DFT results

AuPdSn (F-43m); N12; cell volume per atom: 21 A^3/atom
Ba₅SnS₆ (barium tin sulfide) (C2/m); HSE; theoretical band gap: 2.6 eV
NaPtPS₄ (I4/mcm); LDA (remark: doubtful: it includes the strain energy of another functional's geometry); formation energy from the elements: -0.6 eV atom⁻¹
antifluorite Be₂Si; r²SCAN; min. optical phonon freq. at Γ (imag. as negative): 370.4 1/cm
CrB-type calcium monosilicide (Cmcm); PET-OMAD-S (machine-learned potential); G_H: 41.01 GPa; VRH-averaged elastic modulus E: 98.13 GPa; Hill-averaged Poisson ratio: 0.197; v_L (polycrystal): 6.644 km/s; isotropic aggregate V_S: 4.083 km/s; elastic Debye temperature θ_D: 471.7 K
CsSnSbBr₆ (P312); GGA-PBEsol; second-order elastic constant C33: 8.89 GPa; second-order elastic constant C44: 4.57 GPa; Hill-averaged Poisson ratio: 0.391; v_L (polycrystal): 1.885 km/s; isotropic aggregate V_S: 0.799 km/s; elastic Debye temperature θ_D: 77.26 K
titanium diselenide (P6₃mc); r2SCAN+D3(BJ) (remark: without LO-TO splitting); highest phonon wavenumber at q = 0 (without LO–TO splitting): 319 1/cm
intermetallic Nb₅In (P4/mmm), +3.6% biaxial strain in the (001) plane; AM05; cell volume per atom: 19 A^3/atom
Ta₃PtN (tantalum platinum nitride) (Pm-3m), on the lattice of V3PtN; GGA-PBEsol (remark: without LO-TO splitting); highest phonon wavenumber at q = 0 (without LO–TO splitting): 939 1/cm
Ba₂IrPdO₆ (barium iridium palladium oxide) (Fm-3m), on the lattice of Ba2IrNiO6; r²SCAN; mean nearest-neighbour (NN) spacing: 2.126 Å
BaLiSi (barium lithium silicide) (P6₃/mmc); HSE; theoretical band gap: 0.0 eV
Zr6RhSn (Pm-3); r2SCAN+D3(BJ)+SOC; formation energy from the elements: -0.4 eV atom⁻¹
Co₃GeAl₂ (P4/mmm); r2SCAN-L; D(E) averaged from about 0.2 eV below to about 0.2 eV above E_F: 0.390 states/eV per atom; spin polarization P close to the Fermi level: 55.88 %; maximum spin magnetic moment on a single atom: 0.634 μB
Rb3BAs2 (C2/c), at 3 GPa; HSE; cell volume per atom: 31 A^3/atom [measured: Rb3BAs2 (C2/c) at ambient pressure: volume = 34.62 Å³/atom (diffraction)]
Co4AlSi3 (Im-3m); HSE; D(E) averaged from about 0.4 eV below to about 0.4 eV above E_F: 0.117 states/eV per atom; spin polarization P close to the Fermi level: 39.41 %; G_H: 114.8 GPa; VRH-averaged elastic modulus E: 295.6 GPa; highest Gamma-point phonon wavenumber of the calculated cell: 410.1 1/cm; maximum spin magnetic moment on a single atom: 1.015 μB
SrMg₅As₄ (strontium magnesium arsenide) (P-3m1); PET-OMat-S+D3(BJ) (machine-learned potential) (remark: without LO-TO splitting); highest phonon wavenumber at q = 0 (without LO–TO splitting): 292 1/cm
ordered Mo₀.₂₅W₀.₇₅O₃ (Pm); HISS (remark: doubtful); electron effective mass: 0.42 m_e
intermetallic RhCu₂Mg₃ (P4/mmm); GGA-PBEsol; bulk modulus B_0: 89 GPa
intermetallic Pd₂AgAu (P2/m); SevenNet-0 (machine-learned potential); bulk modulus B_0: 130 GPa
V₃PtN (vanadium platinum nitride) (Pm-3m); PET-MAD-S 1.6 (machine-learned potential) (remark: without LO-TO splitting); highest phonon wavenumber at q = 0 (without LO–TO splitting): 729 1/cm
Zr₃S₂Se₄ (P-3m1); r2SCAN+D3(BJ); formation energy from the elements: -1.7 eV atom⁻¹
Ga2Al3P5 (R3m); r²SCAN (remark: without LO-TO splitting); highest phonon wavenumber at q = 0 (without LO–TO splitting): 472 1/cm
platinum ditelluride (P-3m1), +1% uniaxial strain along [11-20]; optB86b-vdW; D(E) averaged from about 0.2 eV below to about 0.2 eV above E_F: 0.428 states/eV per atom; average Fermi velocity: 5.670 10⁵ m/s; total energy per atom referenced to zero strain: 0.768 meV atom⁻¹; stress along the uniaxial loading direction (positive for tension): 1.076 GPa
Cd₂Si₂Bi₃Sb (C2); GGA-PBEsol; mean distance between the cadmium site and the 4 closest atoms: 2.856 Å
intermetallic ScPdIn₂ (P4/mmm); vdW-DF3-opt1; cell volume per atom: 19 A^3/atom
BeCdGeS₂O₂ (C2); MACE-MPA-0+D3(BJ) (machine-learned potential); formation energy from the elements: -1.3 eV atom⁻¹
antifluorite sodium oxide; GGA-PBEsol (remark: without LO-TO splitting); highest phonon wavenumber at q = 0 (without LO–TO splitting): 281 1/cm
NaGaS₂ (sodium gallium sulfide) (P-3m1); WC; bulk modulus B_0: 58 GPa
LiYSe₂ (lithium yttrium selenide) (I4₁/amd), on the lattice of LiYS2; GGA-PBEsol (remark: without LO-TO splitting); highest phonon wavenumber at q = 0 (without LO–TO splitting): 258 1/cm
inverse perovskite Sc₃InN; WC; D(E) averaged from about 0.2 eV below to about 0.2 eV above E_F: 0.464 states/eV per atom
Mg₂LaNbO₆ (magnesium lanthanum niobium oxide) (I4/m); HSE; theoretical direct band gap: 2.982 eV
intermetallic PtAg₂Cu₃ (P2/m), on the lattice of NiAg2Cu3; HSE; theoretical band gap: 0.0 eV